First-principles data

When Hf3Ti2Se10 (C2/m) is calculated with r2SCAN+D3(BJ), the mean atomic volume is 24.0 Å³/atom.
We ran EAM (force field) on Fe$_7$Co$_2$Al$_3$ (Immm) and found that its mean atomic volume is 12.4 Å³/atom.
We ran PET-OMAD-S (machine-learned potential) on K$_4$SrCd$_3$Bi$_4$ (I$\bar{4}$2m) and found that its mean atomic volume is 35.4 Å³/atom.
When Mn$_4$CoNiAl$_2$ (P$\bar{4}$m2) is calculated with PBEsol (remark: doubtful), the mean atomic volume is 11.4 Å³/atom.
We ran PBEsol on YbAu$_2$Si$_2$ (I4/mmm) and found that its mean atomic volume is 18.1 Å³/atom.
When PdPt$_3$S$_8$ (C2/m) is calculated with PBEsol, the mean atomic volume is 17.5 Å³/atom.
When Ru$_3$Al$_2$B$_2$ (Cmmm) is calculated with r2SCAN, the mean atomic volume is 11.1 Å³/atom.
We ran HSE06 on Li$_2$TlCl$_3$ (P$\bar{4}$m2) and found that its mean atomic volume is 23.5 Å³/atom.
We ran r2SCAN on Ba$_2$Bi (I4/mmm) and found that its mean atomic volume is 45.3 Å³/atom.
We ran rVV10 on AgGeSeS2 (C2/m) and found that its mean atomic volume is 23.8 Å³/atom.
When Ag$_2$Bi$_2$ZrO$_4$Se$_2$ (I4/mmm) is calculated with MACE-MPA-0 (machine-learned potential), the mean atomic volume is 16.8 Å³/atom.
When HfTa$_2$AlC$_4$ (P1) is calculated with MACE-MPA-0 (machine-learned potential), the mean atomic volume is 11.3 Å³/atom.
When ordered Si$_{1.5}$Ge$_{0.5}$C (Pmn2$_1$) is calculated with PET-MAD-S 1.6 (machine-learned potential), the mean atomic volume is 13.0 Å³/atom.
We ran r2SCAN on Sr$_3$Al$_2$Ge$_4$ (C2/m) and found that its mean atomic volume is 24.5 Å³/atom.
We ran SOGGA on Hg$_2$NCl (P6$_3$/mmc) and found that its mean atomic volume is 26.2 Å³/atom.
We ran rev-vdW-DF2 on TiPtS$_2$Te$_2$ (P1) (remark: doubtful: it relaxed to a cell whose proportions differ from the given one's by over 8%) and found that its mean atomic volume is 22.3 Å³/atom.
When ZnCd$_7$S$_2$Se$_4$Te$_2$ (Imm2) is calculated with MACE-MPA-0 (machine-learned potential), the mean atomic volume is 29.9 Å³/atom.
We ran HSE06 on TiCoCu$_2$ (Fmmm) and found that its mean atomic volume is 12.0 Å³/atom.
When Pd5Zn2Al (I4/mmm) is calculated with PET-OMat-S (machine-learned potential), the mean atomic volume is 14.7 Å³/atom.
When NiNbO$_4$ (C2/m) is calculated with PBEsol, the mean atomic volume is 11.8 Å³/atom.
We ran rev-vdW-DF2 on PtPdTe3S (P3m1) and found that its mean atomic volume is 23.7 Å³/atom.
We ran HSE06 on Cd$_2$Mg$_5$ZnTe$_8$ (Amm2) and found that its mean atomic volume is 33.4 Å³/atom.
When TbAgTe$_2$ (P$\bar{4}$2$_1$m) is calculated with PBEsol (remark: not the ground state), the mean atomic volume is 28.4 Å³/atom.
When ScNi$_3$Ga$_2$ (P6$_3$/mmc) is calculated with PBEsol, the mean atomic volume is 13.2 Å³/atom.
We ran rev-vdW-DF2 on MnAsS$_4$ (C2/m) and found that its mean atomic volume is 18.9 Å³/atom.
We ran PBEsol on Ru4Pd4Sb3As (P-43m) and found that its mean atomic volume is 17.5 Å³/atom.
When Ti$_5$Te$_4$ (I4/m) is calculated with r2SCAN, the mean atomic volume is 21.7 Å³/atom. In the lab, Ti5Te4 (I4/m) shows a volume of 21.65 Å³/atom (diffraction).
When GaAl4PAs4 (Cm) is calculated with GAM, the mean atomic volume is 23.3 Å³/atom.
When MAX-phase Ti$_2$GaC is calculated with SevenNet-l3i5 (machine-learned potential), the mean atomic volume is 13.8 Å³/atom.
We ran optB88-vdW on NaLi$_2$AgIn$_2$Ga$_2$S$_8$ (C2) and found that its mean atomic volume is 23.6 Å³/atom.
We ran HSE06 on Mg$_2$Sc$_3$Ag (P4/mmm) and found that its mean atomic volume is 22.2 Å³/atom.
When WIr$_2$Al$_8$ (Immm) is calculated with r2SCAN, the mean atomic volume is 15.1 Å³/atom.